DFT results

| compound | space group | system | functional | remark | result | measured |
|---|---|---|---|---|---|---|
| NiAs-type platinum monobismuthide | - | dilute limit of Ir doping | DFT-r2SCAN | it replaces Pt | dissolution enthalpy under solute-saturated conditions 0.53 eV; solute relaxation volume -2.5 Å³ per solute atom | - |
| 2H-molybdenum disulfide | - | Nb_Mo-F_S | DFT-HSE06 | shallow levels aren't counted | most positive stable charge state 0 e; min. stable charge state -1 e | - |
| trigonal Mg3Nb6O11 | P-3m1 | - | DFT-r2SCAN | - | volume per atom 11.8 A^3/atom | volume = 11.80 Å³/atom (diffraction) |
| rhombohedral CdF6Sn | R-3 | Vac_Cd center, in the growth environment that most promotes this defect | r2SCAN with HSE06 band edges | further charges may be stable | defect formation energy at the valence band maximum (q = -1) 5.06 eV; defect formation energy at the valence band maximum (q = -2) 8.63 eV | - |